Computed values

- Ti4NbCu3 (#123): HSE06 total magnetic moment per atom 0.45 μ_B/atom
- IrPt2 (Immm): r2SCAN (remark: without LO-TO splitting) top zone-centre optical mode 162 1/cm
- Ga2B2N3As (#8): PET-OMat-S (machine-learned potential) V/N 10.8 A^3/atom
- PdCd (#62): PBEsol V/N 16.6 A^3/atom [expt.: PdCd (P4/mmm): volume = 16.64 Å³/atom (diffraction)]
- In3BN2P2 (#115), biaxially strained by +0.75% in the (001) plane: HISS+SOC strain energy per atom 1.051 meV per atom, average in-plane stress (tensile positive) 1.379 GPa
- La2PdSn3 (#8): r2SCAN+SOC electronic DOS in a window of about ±0.2 eV centered on the Fermi energy 0.546 states/eV per atom
- AgCu2Al (P-6m2): optB88-vdW (remark: doubtful: it includes the strain energy of another functional's geometry) formation energy from the elements 0.00 eV per atom
- HfTiRuN3 (#107), at the lattice parameters of HfTiNbN3: SG4 electronic DOS in a window of about ±0.2 eV centered on the Fermi energy 0.404 states/eV per atom
- Sr2TlInBrCl5 (#1): r2SCAN (remark: doubtful) electron effective mass m* 0.89 m₀
- CaCuAl6 (#123): GAM formation energy from the elements 0.33 eV per atom
- Nb3VGa2C2 (#156): PBEsol electronic DOS in a window of about ±0.2 eV centered on the Fermi energy 0.473 states/eV per atom, GH 118.5 GPa, Young's modulus (Voigt–Reuss–Hill average) 294.8 GPa, elastic tensor component C11 337.5 GPa, elastic tensor component C12 95.97 GPa, elastic tensor component C13 139.4 GPa
- BaSrCdB2O6 (#8): PBEsol Debye temperature (elastic) 377.6 K
- Zr3S2Se4 (R3), -1% uniaxial strain along [0001]: rVV10 V/N 24.9 A^3/atom
- Cd5BeS4Se2 (Pmm2): r2SCAN mass density 4.873 g cm⁻³, ⟨dNN⟩ 2.437 angstrom, length of lattice vector a 4.049 angstrom, cell parameter along the b axis 12.38 angstrom, lattice parameter c 5.828 angstrom, mean distance between the beryllium site and the 4 closest atoms 2.265 angstrom
- Ba4BiAsO8 (#65): r2SCAN calculated band-gap energy 1.97 eV
- W2RuNi (#25), [001] axis strained uniaxially by +1%: r2SCAN-L (remark: doubtful: the average over energy may be far from the value at the Fermi level itself, and can even change the other way) electronic DOS in a window of about ±0.2 eV centered on the Fermi energy 0.952 states/eV per atom
- In3GaAsSb3 (#160), at the lattice parameters of In3GaPSb3: PET-MAD-S 1.6 (machine-learned potential) lowest q = 0 optical phonon frequency ν_opt (minus sign if imaginary) 30.09 1/cm
- Hf3TaPd2 (#99): PBEsol (remark: doubtful: two programs disagree under PBEsol) ρ0λ along c 21.48 10⁻¹⁶ Ω m²
- silver tungsten sulfide (#121), at the lattice parameters of Ag2WSe4: DD-r2SCANH calculated band-gap energy 2.65 eV
- KHI2 (#194): r2SCAN average electronic part of the relative permittivity 2.651, n∞ (orientational average) 1.628, extraordinary minus ordinary refractive index 0.371
- orthorhombic lanthanum tantalate, biaxially strained by +1.5% in the (100) plane: HSE06 length of lattice vector a 3.913 angstrom, cell parameter along the b axis 15.02 angstrom, lattice parameter c 5.720 angstrom, mass density 7.583 g cm⁻³, ⟨dNN⟩ 2.028 angstrom, d_min(La–first shell) 2.401 angstrom [expt.: LaTaO4 (Cmc21): a = 3.931, b = 14.793, c = 5.618 Å (diffraction, on the paper's own axes)]
- VNi2Si2 (#127): HSE06 (remark: doubtful: it includes the strain energy of another functional's geometry) formation energy from the elements -0.50 eV per atom
- B19 TiAu martensite: MS-PBEl total magnetic moment per atom 0.54 μ_B/atom
- Ba2Bi3 (Immm), +2% biaxial strain in the (001) plane, other dimensions held: r2SCAN ⟨dNN⟩ 3.501 angstrom, d_min(Ba–first shell) 3.714 angstrom, longest center-to-vertex distance in the Ba coordination polyhedron 3.751 angstrom
- In2Si2S3O3 (#1), +2% strain along the [001] axis, no transverse cell relaxation: r2SCAN lowest q = 0 optical phonon frequency ν_opt (minus sign if imaginary) 61.29 1/cm
- Fe2GaV (Fm-3m), -0.75% biaxial strain in the (001) plane: PBEsol V/N 11.1 A^3/atom
- MgBi4O8 (P-1), -2% biaxial strain in the (001) plane: HSE06 length of lattice vector a 6.147 angstrom, cell parameter along the b axis 6.122 angstrom, lattice parameter c 6.529 angstrom, mass density 8.498 g cm⁻³, ⟨dNN⟩ 2.121 angstrom, d_min(O–first shell) 2.061 angstrom
- Mo4ZnGeC2 (#187): TM V/N 13.1 A^3/atom
- Rb3AlGa2O6 (#12): r2SCAN calculated band-gap energy 4.15 eV
- CaPdAuGa (#160): PET-OMAD-S (machine-learned potential) GH 24.53 GPa, Young's modulus (Voigt–Reuss–Hill average) 64.36 GPa, elastic tensor component C11 128.0 GPa, elastic tensor component C12 70.37 GPa, elastic tensor component C13 29.54 GPa, elastic tensor component C33 58.93 GPa
- CaAuCu (Imm2): r2SCAN formation energy from the elements -0.51 eV per atom
- AlGa3N4 (#38): r2SCAN V/N 11.6 A^3/atom